DFT results

## Ni2Cu2Al (I4/mmm, tetragonal), +2% (001) biaxial strain
DFT (PBEsol) results
DOS within ~0.2 eV of EF: 0.484 states/eV per atom
strain energy per atom: 2.590 meV/atom
average in-plane stress (tensile positive): 1.700 GPa

## Sr5CaAg4Zn2 (C2/m)
r2SCAN meta-GGA results
heat of formation: -0.20 eV per atom

## HfTi2O6 (Cm, monoclinic)
DFT (PBEsol) results
cell volume per atom: 11.6 Å³ per atom

## beta-MoGe2 (I4/mmm), -0.8% uniaxial strain along [001]
r2SCAN meta-GGA results
cell volume per atom: 15.0 Å³ per atom
experiment: unstrained MoGe2 (Pnma): volume = 15.65 Å³/atom (diffraction)

## BeHgS2 (P-4m2, tetragonal)
PET-MAD-S 1.6+D3(BJ) (machine-learned potential) results
G_VRH: 32.67 GPa
VRH-averaged elastic modulus E: 86.07 GPa
C11: 126.4 GPa
C12: 36.10 GPa
C13: 65.73 GPa
C33: 122.5 GPa

## SrCaS2 (R-3m, rhombohedral), +2% (10-10) biaxial strain
r2SCAN meta-GGA results
cell length a: 4.135 Å
c: 20.78 Å
ρ: 3.056 g/cm3
average nearest-neighbor distance: 2.914 Å
min. S–1NN distance: 2.886 Å
largest S–ligand distance in the first coordination shell: 3.027 Å

## chloromagnesite (magnesium chloride)
rVV10 results
heat of formation: -2.08 eV per atom
experiment: formation enthalpy = -153.28 kcal/mol (chloromagnesite)

## SrMgAl4 (P6/mmm, hexagonal)
PET-MAD-S 1.6 (machine-learned potential) results
bulk modulus B0: 46 GPa